Simulation summary

Within PET-OMat-S+D3(BJ) (machine-learned potential), Zr₃S₂Se₄ (R3, No. 146) is found to have a formation enthalpy of -1.45 eV/atom.
MgCd₂Hg₂Se₅ (I4̄m2, No. 119) was studied in DFT-PBEsol, where its softest optical mode frequency at q = 0 (negative if unstable) equals 20.39 cm-1.
BiInS₂ (R3m, No. 160) was studied in DFT-PBEsol, where its formation enthalpy equals -0.36 eV/atom.
Er4Au3Li (P4/mmm) was studied in DFT-PBEsol (remark: not the ground state), where its cell volume per atom equals 23.2 Å³ per atom.
Al2BPAs2 (P3m1) was studied in DFT-PBEsol, where its S-wave velocity of the polycrystalline material equals 3.572 km s⁻¹ and its Debye temperature from elastic constants equals 443.6 K.
Within DFT (LDA), PbSi₃C₃Sn (Pm, No. 6) (in the GeSi₃C₃Sn lattice) is found to have a D(E) averaged from about 0.2 eV below to about 0.2 eV above EF of 0.198 states/eV per atom.
NbSn₃S₈ (P3̄m1, No. 164) (under 2 GPa pressure) was studied in HISS, where its D(E) averaged from about 0.4 eV below to about 0.4 eV above EF equals 0.249 states/eV per atom.
Within DFT-PBEsol, InCrO₂ (R3̄m, No. 166) is found to have a S-wave velocity of the polycrystalline material of 2.978 km s⁻¹ and a Debye temperature from elastic constants of 426.2 K.
Ti₄Ir₃RhSb₄ (P4̄3m, No. 215) was studied in DFT-PBEsol, where its formation enthalpy equals -0.82 eV/atom.
AlCl₃ (R3̄, No. 148) (under 4.5 GPa pressure) was studied in vdW-DF2 (remark: without LO-TO splitting), where its ω_max(Γ) equals 424 cm-1.
ZrNbCN (P2₁/m, No. 11) was studied in optB88-vdW (remark: doubtful: it includes the strain energy of another functional's geometry), where its formation enthalpy equals -1.38 eV/atom.
BP (P6₃/mmc, No. 194) was studied in GFN1-xTB (tight binding) (remark: doubtful: it relaxed to a cell whose proportions differ from the given one's by over 8%), where its cell volume per atom equals 10.7 Å³ per atom. Experimentally, BP (F-43m) has a volume of 11.77 Å³/atom (diffraction).
Within DFT (r2SCAN), BeZn₅Se₆ (P3m1, No. 156) is found to have a crystal density of 5.128 g/cm3, a nearest-neighbor distance averaged over all atoms of 2.397 Å, a lattice constant a of 3.941 Å, a cell parameter along the c axis of 19.49 Å and a ⟨d⟩ from the Se site to its 4 NNs of 2.422 Å.
Within rMS-RPBEl, TiRhCuGa (F4̄3m, No. 216) ((111) biaxial strain, ε = -2.4%) is found to have a cell volume per atom of 13.6 Å³ per atom.
TaPd₂ (Immm, No. 71) (+3.6% biaxial (001) strain at constant perpendicular cell length) was studied in DFT (r2SCAN) (remark: doubtful: the average over energy may be far from the value at the Fermi level itself, and can even change the other way), where its D(E) averaged from about 0.2 eV below to about 0.2 eV above EF equals 0.608 states/eV per atom.
PtPd2 (Cmcm) (-3% uniaxial strain along [001]) was studied in rev-vdW-DF2, where its cell volume per atom equals 15.1 Å³ per atom.